DFT results

zinc-blende GaAs [F-43m], +1% biaxial strain in the (001) plane
functional: r2SCAN0
calculated band-gap energy: 1.6 eV
experimental value: unstrained GaAs (zincblende, F-43m): band gap = 1.43 eV

GeSSe, two-dimensional (2D) nanosheet, +1.5% in-plane biaxial strain
functional: hybrid DFT (HSE06)
calculated band-gap energy: 0.9 eV

ordered In₀.₅Ga₀.₅N [P3m1, no. 156], +0.5% uniaxial strain parallel to [0001]
functional: HSE06@PBE
calculated band-gap energy: 1.2 eV
experimental value: In0.5Ga0.5N (alloy, wurtzite, P63mc): band gap = 1.75 eV (film, 295 K, optical absorption)

MgCdS2 [P4/mmm]
functional: hybrid DFT (HSE06)
calculated band-gap energy: 1.2 eV

TiO₂ [Pnma, no. 62]
functional: r2SCAN0
calculated band-gap energy: 5.6 eV
experimental value: TiO2 (phase not stated): band gap = 3.0 eV (bulk)

K₂S₂O₄ClF [Pm, no. 6], -2% uniaxial strain parallel to [100]
functional: DFT (r2SCAN)
calculated band-gap energy: 1.9 eV

W₂AlLiO₈ [P2, no. 3], -0.75% (100) biaxial strain
functional: HSE06@PBE
calculated band-gap energy: 4.9 eV

ordered MoSe₀.₂₅Te₁.₇₅ [P3m1, no. 156], +0.5% (0001) biaxial strain
functional: DFT (r2SCAN)
calculated band-gap energy: 0.4 eV

Al₈Mn₄Lu [I4/mmm, no. 139]
functional: AM05
calculated band-gap energy: 0.0 eV

MoBaS₄ [I4₁/a, no. 88], -2% uniaxial strain parallel to [001]
functional: DFT (PBEsol)
calculated band-gap energy: 0.9 eV

K₆Si₂O₇ [P2₁/c, no. 14], 16 GPa
functional: PBE+D3
calculated band-gap energy: 5.0 eV

Ni₂Co₃Si₁₀ [R3̄m, no. 166], -1% uniaxial strain parallel to [11̄00]
functional: DFT (r2SCAN)
calculated band-gap energy: 0.0 eV

HfS2 [P-3m1], on the lattice of HfSe2
functional: HSEsol
calculated band-gap energy: 2.0 eV
experimental value: unstrained HfS2 (1T layered, P-3m1): band gap = 2.0 eV

AlBiS₃ [R3c, no. 161]
functional: PW91
calculated band-gap energy: 1.3 eV

MoV₂NbS₆ [R3, no. 146], (0001) plane strained biaxially by +1.5%, remaining dimensions unchanged
functional: DFT (PBEsol)
calculated band-gap energy: 0.0 eV

In2PAs [P3m1], -0.5% uniaxial strain along [0001]
functional: HSE06@PBE
calculated band-gap energy: 0.8 eV

V6AlP [Pm-3]
functional: DFT (PBEsol)
calculated band-gap energy: 0.0 eV

21R-SiC [R3m, no. 160], +0.5% (112̄0) biaxial strain
functional: PBE+D3
calculated band-gap energy: 1.8 eV
experimental value: unstrained SiC (21R, R3m): band gap = 2.86 eV (exciton energy gap, at 4.2 or 6 K)

α-GeSe
functional: GW (G0W0@PBEsol)
calculated band-gap energy: 0.9 eV
experimental value: band gap = 1.2 eV (optical)

Pt5Pd2NiSi8 [Pm], +1.2% uniaxial strain along [010]
functional: DFT (r2SCAN)
calculated band-gap energy: 0.0 eV

ordered W₀.₂₅Mo₀.₇₅Si₂ [C2/m, no. 12], +1.6% (001) biaxial strain
functional: DFT (PBEsol)
calculated band-gap energy: 0.0 eV

ordered BiTe₀.₅Se₀.₅ [P3m1, no. 156], +2.25% (0001) biaxial strain
functional: hybrid DFT (HSE06)
remark: doubtful: the gap is so narrow that the bands may be crossed or inverted
calculated band-gap energy: 0.1 eV

AlIn₂AsSb₂ [Imm2, no. 44], (100) plane strained biaxially by +3.6%, remaining dimensions unchanged
functional: DFT (LDA)
calculated band-gap energy: 0.0 eV

ordered W₀.₅Mo₀.₅S₀.₅Te₁.₅ [P3m1, no. 156], -1.2% uniaxial strain parallel to [11̄00]
functional: B3PW91
remark: doubtful: the step to a band edge, which was taken from another method's bands, may not hold here
calculated band-gap energy: 1.1 eV